| Formula | Symmetry | System | Method | Remark | Result | experiment |
|---|---|---|---|---|---|---|
| Cd4HgTe5 | R3m | - | DFT (PBEsol) | - | calculated E$_{gap}$ 0.2 eV | Cd4HgTe5 (alloy, F-43m): band gap 1.05 eV (300 K, optical transmission) |
| Na$_2$MnCl$_4$(010) | Pbam, orthorhombic | 6.0 Å film | revPBE | - | electron affinity χ 2.9 eV | - |
| TiTaSi$_2$ | P-6m2, hexagonal | - | DFT (PBEsol) | - | density of states within about 0.2 eV of the Fermi energy 0.417 states/eV per atom; average v$_F$ 6.620 10⁵ m/s | - |
| Hf$_5$Ga$_3$ | P6$_3$/mcm, hexagonal | neutral native Ga interstitial (Ga$_{i}$), 32-atom cell, Ga-rich | DFT (PBEsol) | - | formation enthalpy 0.1 eV | - |
| CdZn$_2$S$_2$Se(100) | I-4m2, tetragonal | 7.9 Å film | PET-MAD-S 1.6 (machine-learned potential) | - | specific surface energy 0.5 J m⁻² | - |
| ScVSi$_2$ | Pmn2$_1$, orthorhombic | - | optB88-vdW | doubtful: it includes the strain energy of another functional's geometry | E$_f$ -0.5 eV per atom | - |
| Ba2LiInO4 | P4/mmm | - | DFT (PBEsol) | - | calculated widest gap in the density of states around E$_F$ 1.170 eV; calculated highest occupied to lowest unoccupied eigenvalue gap 1.170 eV | - |
| ordered In$_{0.5}$Ga$_{0.5}$Se | P-6m2, hexagonal | neutral Se antisite on the Ga site (SeGa), 32-atom cell | PBE+D3(BJ) | - | calculated highest occupied to lowest unoccupied eigenvalue gap 0.190 eV | - |
| laitakarite (Bi$_4$Se$_3$) | R-3m, rhombohedral | neutral Bi monovacancy (VBi) (next to 6 Se), 28-atom cell | PBE+D3(BJ) | - | average outward breathing displacement of the defect's nearest neighbours 0.052 Å; maximum host-atom displacement 0.305 Å | - |
| Y$_2$AlGaO$_6$ | R-3, rhombohedral | - | HSE06 hybrid DFT | - | calculated E$_{gap}$ 6.7 eV | - |
| In$_2$GaSb$_3$ | P3m1, trigonal | neutral In monovacancy (VIn) (site 2 of 2), 24-atom cell | DFT (PBEsol) | - | density of states within about 0.4 eV of the Fermi energy 0.348 states/eV per atom | - |
| zincblende CdSe(110) | - | 8.6 Å film | DFT (PBEsol) | - | specific surface energy 0.3 J m⁻² | - |